MACE-MPA-0 (machine-learned potential) gives Cu2ReCo3Si3 [Amm2] (remark: doubtful: it relaxed to a cell whose proportions differ from the given one's by over 8%) a shear modulus (Hill average) of 55.76 GPa, a Young's modulus (Hill average) of 152.4 GPa, a highest zone-centre vibration of the computed cell of 387.1 cm⁻¹, a Poisson's ratio (Hill average) of 0.367, a longitudinal speed of sound in a polycrystal of 5.385 km/s and a transverse speed of sound in a polycrystal of 2.469 km/s. SevenNet-l3i5 (machine-learned potential) gives CoPt3Ni4 [P4/mmm] a shear modulus (Hill average) of 75.22 GPa, a Young's modulus (Hill average) of 202.3 GPa, an elastic constant C11 of 351.7 GPa, an elastic constant C12 of 146.8 GPa, an elastic constant C13 of 192.2 GPa and an elastic constant C33 of 226.9 GPa. PET-OMAD-S (machine-learned potential) predicts that Tl3In5Te4 [P3m1] has a shear modulus (Hill average) of 12.56 GPa, a Young's modulus (Hill average) of 32.40 GPa, a highest zone-centre vibration of the computed cell of 115.1 cm⁻¹, an energy of mixing from In2Te and Tl2Te in the P-3m1 structure of 6.672 meV/atom, a Poisson's ratio (Hill average) of 0.290 and a longitudinal speed of sound in a polycrystal of 2.370 km/s. MACE-MPA-0 (machine-learned potential) gives Ta3NbNi12 [Immm] a shear modulus (Hill average) of 100.1 GPa, a Young's modulus (Hill average) of 261.1 GPa, a highest zone-centre vibration of the computed cell of 239.7 cm⁻¹, an energy of mixing from TaNi3 and NbNi3 in the I4/mmm structure of -2.946 meV/atom, a Poisson's ratio (Hill average) of 0.304 and a longitudinal speed of sound in a polycrystal of 5.656 km/s. MACE-MPA-0 (machine-learned potential) gives SrRuIrSi2 [I-4m2] a shear modulus (Hill average) of 68.47 GPa, a Young's modulus (Hill average) of 163.6 GPa, an elastic constant C11 of 224.7 GPa, an elastic constant C12 of 91.59 GPa, an elastic constant C13 of 40.81 GPa and an elastic constant C33 of 98.11 GPa. PET-OMat-S (machine-learned potential) gives Ti3Co3RuAl [C2221] a shear modulus (Hill average) of 83.08 GPa, a Young's modulus (Hill average) of 214.5 GPa, a highest zone-centre vibration of the computed cell of 373.5 cm⁻¹, an energy of mixing from Ti3Ru4Al and Ti3Co4Al in the I4/mmm structure of 6.488 meV/atom, a Poisson's ratio (Hill average) of 0.291 and a longitudinal speed of sound in a polycrystal of 6.335 km/s. As measured, Nb2O5 (P2/m) has a shear modulus of 58.5 GPa (polycrystal, 295 K, sonic resonance) and a Young's modulus of 154.5 GPa (polycrystal, 295 K, sonic resonance). PET-OMat-S (machine-learned potential) predicts that niobium pentoxide [C2/m] (remark: doubtful: a label or description may not fit the structure that was computed) has a shear modulus (Hill average) of 18.62 GPa and a Young's modulus (Hill average) of 50.34 GPa. PBEsol predicts that K2Na2ThO4 [C2/m] has a shear modulus (Hill average) of 23.77 GPa, a Young's modulus (Hill average) of 60.62 GPa, a Poisson's ratio (Hill average) of 0.275, a longitudinal speed of sound in a polycrystal of 4.262 km/s and a transverse speed of sound in a polycrystal of 2.374 km/s.